Ge$_3$SiO$_8$ in C2, neutral O monovacancy (site 1 of 4), supercell size: 24 atoms, reference: pure elements
functional: GGA-PBEsol
remark: doubtful: it includes the strain energy of another functional's geometry
E$_{form}$: 3.1 eV

AgW in Pm-3m
functional: revPBE
mean density of states in a window of roughly ±0.4 eV centred on E$_F$: 1.121 states/eV per atom
ΔE$_{mix}$ vs. Im-3m W and Im-3m Ag: 1182 meV/atom

IrRuW$_2$O$_8$ in Cmm2, neutral Ru-on-W antisite defect (site 2 of 2), 24 atoms/cell
functional: GGA-PBEsol
average outward displacement of the defect's nearest neighbors: 0.045 Å
maximum host-atom displacement: 0.093 Å

2H-LaBr2 in P63/mmc
functional: PBE+D3(BJ)
atomic volume: 33 Å^3/atom
experiment: volume = 33.71 Å³/atom (diffraction)

ScSbSe$_2$Te in R3m, isolated sheet, thickness of 2 layers
functional: LDA
remark: doubtful
electron affinity χ: 5.8 eV

NbWTe3S, sheet
functional: r²SCAN
average nearest-neighbor distance: 2.596 Å
thickness between the outermost atoms: 3.907 Å
lattice constant a: 7.057 Å
unit-cell parameter b: 12.27 Å
avg. NN distance (W): 2.416 Å
avg. NN distance (Nb): 2.426 Å

Re$_8$Ti$_3$Zr in P3m1
functional: AM05
computed band gap E$_g$: 0.0 eV

MoSi3C4 in P3m1, neutral Cu interstitial, 32-atom cell, from the pure elements
functional: r²SCAN
remark: doubtful: it includes the strain energy of another functional's geometry
E$_{form}$: 2.9 eV

WC-type NbN (11-20), film 5.9 angstroms in thickness
functional: GGA-PBE
mean density of states in a window of roughly ±0.2 eV centred on E$_F$: 0.643 states/eV per atom

TiSrBaO$_4$ in I4mm
functional: rigid-ion Morse (force field)
elastic constant C$_{44}$: 36.51 GPa
ν (Hill average): 0.300
longitudinal wave speed c$_L$ in a polycrystal: 5.616 km s⁻¹
isotropic aggregate V$_S$: 3.003 km s⁻¹
elastic Debye temperature θ$_D$: 408.6 K

AlGaInP$_3$ (0 1 0) in Imm2, film 4.0 angstroms in thickness
functional: GGA-PBEsol
surface formation energy: 0.7 J/m²

AlGa$_6$As$_7$ in Cm, neutral Al-on-Ga antisite defect (site 1 of 6), supercell size: 42 atoms, reference: pure elements
functional: GGA-PBEsol
E$_{form}$: -0.2 eV